DFT results

Formula & Symmetry & Case & Method & Result & observed \\
\hline
tantalum niobium carbide (TaNbC2) & P-6m2, #187 & - & PET-MAD-S 1.6 (machine-learned potential) & elastic constant C44 127.1 GPa; Poisson's ratio (Hill average) 0.307; longitudinal speed of sound in a polycrystal 6.422 km/s; transverse speed of sound in a polycrystal 3.388 km/s; elastic Debye temperature 478.5 K & - \\
alpha-Ti & P63/mmc, #194 & at p = 9 GPa & r2SCAN & volume 16.2 Å³/atom & Ti (P63/mmc) at ambient pressure: volume = 17.66 Å³/atom (diffraction) \\